Ca2Sc2O5 in Pnma; r2SCAN+rVV10; K0 122 GPa
CsRbBa3IrTa3O13 in Amm2, #38; r2SCAN+rVV10; K0 115 GPa
Nb2Co2AlSb in P-4m2, #115; r2SCAN meta-GGA; K0 173 GPa
PbCd2HfO6 in R3, #146; r2SCAN meta-GGA; K0 143 GPa
Be2HfN2 in P6_3/mmc, #194; r2SCAN meta-GGA; K0 243 GPa
Cs4ZnSe4 in P2_1/m, #11; r2SCAN+rVV10; K0 12 GPa
Ca10Ti9H4O26 in Pm, #6; r2SCAN+U; K0 140 GPa
Mg2PtO4 in I-42d, #122; r2SCAN meta-GGA; K0 161 GPa
Cu11Hg4Ge5Te20 in I-42m; r2SCAN meta-GGA; K0 53 GPa
BaCa4Pt2In in I4/mcm, #140; r2SCAN meta-GGA; K0 38 GPa
Pd6Ge2Bi in P-62m, #189; r2SCAN+rVV10; K0 148 GPa
Fe4GaAl3 in Cmmm; r2SCAN meta-GGA; K0 126 GPa
orthorhombic Sb2Se3 in Pnma; r2SCAN+rVV10; K0 26 GPa [observed: bulk modulus 30 GPa (powder, pressure-volume equation of state)]
Y23Al8RhO48 in P1, #1; r2SCAN meta-GGA; K0 140 GPa
Zr2AlC MAX phase in P6_3/mmc, #194; DFT (PBEsol); K0 133 GPa
AgHfF7 in P21; r2SCAN+rVV10; K0 57 GPa
Na3Mg2TaO6 in C2/m, #12; r2SCAN meta-GGA; K0 112 GPa
TiO(NO3)2 in C2/c, #15; r2SCAN+U+rVV10; K0 11 GPa
Sc2WO6 in P2_12_12_1, #19; r2SCAN meta-GGA; K0 172 GPa
SrMg2As2 in P6_3/mmc, #194; r2SCAN meta-GGA; K0 51 GPa
CeV2O7 in Pa-3, #205; r2SCAN+U; K0 64 GPa
ordered Cs0.5K0.5InF3 in Pmn2_1, #31; r2SCAN+rVV10; K0 35 GPa
Sc3HfAs4 in Pm-3m, #221; r2SCAN meta-GGA; K0 104 GPa
Ac5Sb4F3 in P-1, #2; r2SCAN meta-GGA; K0 53 GPa